Calculated properties

Q: What does r2SCAN meta-GGA give for FeCo2Pt2Pd3 (space group P4/nmm) (2 + 2 superlattice)?
A: The mean density of states in a window of roughly ±0.4 eV centred on E$_{F}$ is 0.829 states/eV per atom, the degree of spin polarisation around E$_{F}$ is -40.77 % and the maximum site-projected spin moment is 3.232 μ_B.

Q: What does HSE06 hybrid DFT give for CaGe$_{2}$N$_{2}$Sr (space group P4mm, No. 99) (1/1 superlattice)?
A: The mean density of states in a window of roughly ±0.4 eV centred on E$_{F}$ is 0.150 states/eV per atom, the Voigt–Reuss–Hill shear modulus is 45.18 GPa, the aggregate Young's modulus Y (VRH) is 113.7 GPa, the frequency of the highest optical mode at Γ in the computed cell is 759.6 cm-1, the ν (Hill average) is 0.259 and the polycrystalline longitudinal sound velocity is 5.351 km/s.

Task: estimate the MACE-MPA-0 (machine-learned potential) result for Al$_{3}$Zr$_{2}$ (space group Fdd2, No. 43).
Answer: cell volume per atom 18.6 A^3/atom

Task: estimate the DFT (PBEsol) result for Cr$_{3}$Fe$_{3}$N$_{2}$ (space group P321, No. 150) (1/1 superlattice).
Answer: formation enthalpy -0.23 eV/atom

Task: estimate the DFT (PBEsol) result for HfInN$_{2}$ (space group P4/mmm, No. 123) (1/1 superlattice).
Answer: bulk modulus 204 GPa

Q: What does r2SCAN meta-GGA give for Al$_{5}$W (space group P6$_{3}$22, No. 182)?
A: The mean density of states in a window of roughly ±0.4 eV centred on E$_{F}$ is 0.173 states/eV per atom.

Task: estimate the DFT (PBEsol) result for indium bismuthide (space group P2$_{1}$/m, No. 11) (4/4 superlattice).
Answer: cell volume per atom 28.8 A^3/atom
As measured, InBi (P4/nmm) has a volume of 29.88 Å³/atom (diffraction).

Task: estimate the r2SCAN meta-GGA result for C$_{2}$MoTa (space group P$\bar{6}$m2, No. 187) (2/2 superlattice).
Answer: cell volume per atom 10.9 A^3/atom

Task: estimate the WC result for BiNiRhSbSr (space group P4/nmm, No. 129) (1/1 superlattice).
Answer: mean density of states in a window of roughly ±0.4 eV centred on E$_{F}$ 0.655 states/eV per atom

Q: What does DFT (PBEsol) give for MnFeIr4Co2 (space group Pmmm) (1 + 1 superlattice)?
A: The crystallographic density D$_{x}$ is 16.73 g cm⁻³, the mean nearest-neighbor separation is 2.577 Å, the cell length a is 3.564 Å, the length of lattice vector b is 3.725 Å, the lattice parameter c is 7.457 Å and the mean nearest-neighbour (NN) distance of manganese for a coordination number of 12 is 2.597 Å.

Q: What does r2SCAN meta-GGA give for Ba4ZnCd (space group P4/mmm) (1 + 1 superlattice)?
A: The formation enthalpy is -0.21 eV/atom.

Task: estimate the DFT (PBEsol) result for Al$_{3}$Pt$_{3}$Ti$_{2}$ (space group R$\bar{3}$m, No. 166) (2/2 superlattice).
Answer: cell volume per atom 15.0 A^3/atom